LaFeO3 (P4/mbm); LAK (remark: doubtful: it includes the strain energy of another functional's geometry); E_form -2.84 eV atom⁻¹; vs experiment: LaFeO3 (Pnma): formation enthalpy = -1351 kJ/mol (compiled experimental thermochemistry)
PdFe5B2 (Immm); r²SCAN; E_form -0.02 eV atom⁻¹
La₂FeSn (Pnma); HSE06 (remark: doubtful: it includes the strain energy of another functional's geometry); E_form -0.05 eV atom⁻¹
Ag₂HgSiSe₂Te₂ (Cm), Cm atomic arrangement with 50% mixed pairs; r²SCAN; E_form -0.21 eV atom⁻¹